orthorhombic Ni2Al3 (space group #71) by PET-OMat-S (machine-learned potential) (remark: without LO-TO splitting) -> highest zone-center phonon frequency 368 cm-1
CaRh3SnGe (space group P-6m2) by DFT (PBEsol) (remark: doubtful) -> density of states within about 0.2 eV of the Fermi level 0.348 states/eV per atom
LaCuSb (space group P-6m2), on the lattice of LaPtSb by r2SCAN meta-GGA -> density of states within about 0.2 eV of the Fermi level 0.781 states/eV per atom, mean Fermi velocity 3.195 10⁵ m/s, Drude plasma energy (mean over directions) 3.216 eV, Drude plasma energy (in the basal plane) 3.365 eV, Drude plasma energy (along c) 2.895 eV, resistivity times mean free path, ρλ (mean over directions) 17.81 10⁻¹⁶ Ω m²
monoclinic TiPbO3 (space group #11), -3% biaxial strain in the (100) plane by DFT (PBEsol) -> energy relative to the unstrained cell 5.779 meV/atom, mean in-plane stress, positive in tension -1.962 GPa
CaAlLaAg (space group P4mm) by WC -> theoretical band gap 0.00 eV
orthorhombic Cs3Br2Cl (space group #63) by DD-r2SCANH -> theoretical smallest direct gap 7.502 eV
cubic Si3N4, +4.5% uniaxial strain along [111], other dimensions held by r2SCAN meta-GGA -> energy relative to the unstrained cell 38.35 meV/atom, uniaxial stress, positive in tension 32.27 GPa
rhombohedral HfBaF6 (space group #166) by DFT (PBEsol) -> mean electron effective mass 0.80 m_e
rhombohedral ordered InP0.8Sb0.2 (space group #160) by r2SCAN meta-GGA (remark: without LO-TO splitting) -> highest zone-center phonon frequency 326 cm-1
matlockite-type SrFBr (space group #129) by PET-OMAD-S (machine-learned potential) -> volume 21.2 Å³/atom
rhombohedral Hg3BeTeS3 (space group #160) by HSE06 hybrid DFT -> formation energy -0.38 eV/atom
cubic ZnRuK2C6N6 (space group #225) by TASK -> mean electron effective mass 1.39 m_e
rhombohedral Sc2S3 (space group #148), at 2 GPa by DD-RSH-CAM -> theoretical band gap 2.76 eV; vs experiment: Sc2S3 (Fddd) at ambient pressure: band gap = 2.8 eV
tetragonal AlZn2Mo (space group #123), +3% shear strain between [100] and [001] by PET-OMAD-S (machine-learned potential) (remark: without LO-TO splitting) -> highest zone-center phonon frequency 339 cm-1
Ru2CuAl3 (space group P4/mmm) by r2SCAN meta-GGA -> lattice constant a 3.039 Å, lattice constant c 8.583 Å, density 7.263 g/cm³, mean distance to the nearest neighbour 2.544 Å, mean distance from Ru to its 14 nearest neighbours 2.747 Å
trigonal ordered CdS0.625Te0.375 (space group #156) by r2SCAN meta-GGA -> formation energy -0.69 eV/atom
Heusler InCu2Y by rMS-RPBEl -> density of states within about 0.2 eV of the Fermi level 0.344 states/eV per atom, mean Fermi velocity 6.969 10⁵ m/s
trigonal NbTiZr2N4 (space group #156) by WC -> density of states within about 0.2 eV of the Fermi level 0.417 states/eV per atom
Ag5Cu3 (space group P4/mmm), -1.5% uniaxial strain along [110] by EAM (force field) -> lowest optical phonon at the zone centre (negative if imaginary) 48.92 cm⁻¹
tetragonal ordered Hf0.5Zr0.5Au4 (space group #83) by r2SCAN+rVV10 -> volume 17.6 Å³/atom
Mg2Zn3CdS2Se4 (space group P1) by DFT (PBEsol) -> mean electron effective mass 0.15 m_e
orthorhombic CrB (space group #63), +2.25% shear strain between [001] and [010] by r2SCAN-L -> density of states within about 0.2 eV of the Fermi level 0.671 states/eV per atom, mean Fermi velocity 3.293 10⁵ m/s, energy relative to the unstrained cell 2.866 meV/atom, shear stress 4.986 GPa
hexagonal WH (space group #194), -3% biaxial strain in the (0001) plane by HSE06 hybrid DFT -> volume 8.4 Å³/atom
tetragonal ordered GaP0.8As0.2 (space group #82) by DD-RSH-CAM -> theoretical band gap 2.20 eV; vs experiment: GaP0.8As0.2 (alloy, F-43m): band gap = 2.2 eV (300 K)
triclinic ordered Al0.5Ga0.5P0.25As0.5Sb0.25 (space group #1) by r2SCAN meta-GGA -> mean electron effective mass 0.17 m_e
tetragonal FeLiBr4 (space group #82) by HISS -> elastic Debye temperature 92.43 K
monoclinic Bi2PtPdSr2 (space group #7) by r2SCAN meta-GGA -> mean distance from the Bi site to its 3 nearest neighbours 2.694 Å
rhombohedral Al2GaB2N5 (space group #160), -2.25% biaxial strain in the (0001) plane by PET-OMat-S (machine-learned potential) -> energy relative to the unstrained cell 15.31 meV/atom, mean in-plane stress, positive in tension -12.51 GPa
SrSe (space group R3m) by PET-MAD-S 1.6 (machine-learned potential) -> volume 31.0 Å³/atom; vs experiment: SrSe (Fm-3m): volume = 30.23 Å³/atom (diffraction)
cubic ZrO (space group #225), on the lattice of ZrC by r2SCAN meta-GGA (remark: without LO-TO splitting) -> highest zone-center phonon frequency 310 cm-1
CsKPtH2 (space group R3m) by RS-DDH -> theoretical band gap 4.15 eV
monoclinic PbCdSn4S2Te4 (space group #8) by HSE06 hybrid DFT -> theoretical band gap 0.50 eV